DFT (PBEsol) gives B2 CoTi a net magnetic moment μ of 0.34 μB/atom.

HSE06 hybrid DFT predicts that CuAu-I-type MnPd (-0.75% uniaxial strain along [110]) has a net magnetic moment μ of 0.00 μB/atom.

PBEsol+SOC gives Ca2Co3Au (#166) a net magnetic moment μ of 0.63 μB/atom.

DFT-LDA predicts that Y3Co2Ga (#123) (-2.25% biaxial strain in the (001) plane) has a net magnetic moment μ of 0.13 μB/atom.

DFT-LDA gives TaNi2 (#191) (on the lattice of MoNi2) a net magnetic moment μ of 0.00 μB/atom.

AM05 gives inverse Heusler Fe2CoSi (F-43m) a net magnetic moment μ of 1.21 μB/atom. In the lab, it shows a saturation moment per atom of 1.22 μB (polycrystal, 5 K, SQUID magnetometry at 5 T).

DFT (PBEsol) predicts that CrRu2Ga (#225) has a net magnetic moment μ of 0.29 μB/atom.

r2SCAN+rVV10 gives MnGa4 (#229) (+2% biaxial strain in the (001) plane) a net magnetic moment μ of 0.00 μB/atom.

r2SCAN+D3(BJ)-ATM gives VSi3C4 (#8) a net magnetic moment μ of 0.12 μB/atom.

DFT-LDA gives D019 WCo3 (#194) (-3% biaxial strain in the (0001) plane, other dimensions held) a net magnetic moment μ of 0.00 μB/atom.

RS-DDH gives RbFeF6 (#166) a net magnetic moment μ of 0.38 μB/atom.

DFT (PBEsol) predicts that TaRhNiMn (#119) (remark: not the ground state) has a net magnetic moment μ of 0.69 μB/atom.